Q: What does r2SCAN+rVV10 give for rhombohedral LiPbF3 (R-3, no. 148)?
A: The volume is 15.2 Å³ per atom.

Task: estimate the r²SCAN result for hexagonal FeB2 (P6/mmm, no. 191).
Answer: volume 7.5 Å³ per atom
Measurements on it find a volume of 8.12 Å³/atom (diffraction).

Q: What does r²SCAN give for cubic LiRh2Ga (Fm-3m, no. 225)?
A: The volume is 12.8 Å³ per atom.

Q: What does r2SCAN+rVV10 give for wolframite-type MnReO4?
A: The volume is 11.0 Å³ per atom.

Task: estimate the r²SCAN result for YAsO3 (Pnma).
Answer: volume 13.8 Å³ per atom

Q: What does HSEsol give for CaY2Se4 (P2/m)?
A: The volume is 27.6 Å³ per atom.

Q: What does HSE06 give for BaAg2SiS4 (I-42m)?
A: The volume is 23.3 Å³ per atom.

Task: estimate the r2SCAN+rVV10 result for orthorhombic NaP (P2_12_12_1, no. 19).
Answer: volume 20.9 Å³ per atom
Measurements on it find a volume of 21.60 Å³/atom (diffraction).

Task: estimate the PBE result for double perovskite Sr2InSbO6.
Answer: volume 13.9 Å³ per atom

Task: estimate the r2SCAN+rVV10 result for trigonal Li5SCl3 (P3m1, no. 156).
Answer: volume 18.7 Å³ per atom

Q: What does HSEsol give for tetragonal Cs2MgBr4 (I4/mmm, no. 139)?
A: The volume is 35.8 Å³ per atom.

Task: estimate the r²SCAN result for triclinic Hf2Ta2O9 (P-1, no. 2).
Answer: volume 10.3 Å³ per atom

Task: estimate the r2SCAN+rVV10 result for cubic Cs2TcI6 (Fm-3m, no. 225).
Answer: volume 41.0 Å³ per atom

Q: What does r2SCAN+U give for monoclinic Ce3Th2O10 (C2/m, no. 12)?
A: The volume is 13.9 Å³ per atom.

Task: estimate the r²SCAN result for KPdF6 (R-3).
Answer: volume 14.0 Å³ per atom

Task: estimate the r²SCAN result for orthorhombic Rb3CrS4 (Cmc2_1, no. 36).
Answer: volume 31.2 Å³ per atom

Q: What does r2SCAN+rVV10 give for MnBe2P2 (Ibam)?
A: The volume is 15.3 Å³ per atom.

Task: estimate the r²SCAN result for Li2AgAsSe4 (Pmn21).
Answer: volume 24.4 Å³ per atom

Task: estimate the r²SCAN result for Li3BaMg (C2).
Answer: volume 30.3 Å³ per atom

Task: estimate the r2SCAN+rVV10 result for tetragonal RbRh2As2 (I4/mmm, no. 139).
Answer: volume 22.1 Å³ per atom

Task: estimate the PBE result for tetragonal Ti4Ni5Sb5 (I-4, no. 82).
Answer: volume 18.4 Å³ per atom

Q: What does r²SCAN give for tetragonal LiNi2Ga4 (P4/mmm, no. 123)?
A: The volume is 13.5 Å³ per atom.

Q: What does r²SCAN give for cubic Li2CoSi3 (P4_332, no. 212)?
A: The volume is 13.1 Å³ per atom.

Q: What does r²SCAN give for tetragonal EuNbO2N (P4/mmm, no. 123)?
A: The volume is 13.1 Å³ per atom.